Crystal; Symmetry; Case; Theory; Remark; ε_∞; experiment
calcium metavanadate; C2/m, #12; -; RPBE; it relaxed far from the starting structure; 3.66; -
scheelite-type BaMoO4; I41/a; -; revPBE+D3; -; 3.50; -
corundum (alumina); -; -; B3LYP; -; 3.00; electronic permittivity 3.1 (single crystal, 300 K)
cubic cadmium fluoride; -; geometry: r2SCAN; r²SCAN with independent particles and G0W0's gap; -; 2.40; electronic permittivity 2.4
HgSb4S8; C2/c, #15; -; DFT (r2SCAN); -; 8.83; electronic permittivity 7 (livingstonite, 295 K)
Ba2ZnSi2O7; C2/c; -; r²SCAN+D3; -; 3.01; -
tremolite Ca2Mg5Si8O22(OH)2; -; -; DFT-PBEsol; -; 2.80; -
BaSm2ZnO5; Pnma, #62; -; revPBE+D3; -; 4.64; -
Ag6Mo10O33; P-1, #2; -; BLYP; it relaxed far from the starting structure; 4.44; -
rock-salt lead telluride; Fm-3m, #225; -; DFT-PBEsol; -; 30.4; electronic permittivity 33 (cubic)
cubic strontium fluoride; -; -; DFT-PBEsol; -; 2.29; electronic permittivity 2.07 (fluorite, 80 K)
YAG (YAG); -; -; DFT (r2SCAN); -; 3.40; electronic permittivity 3.5 (garnet)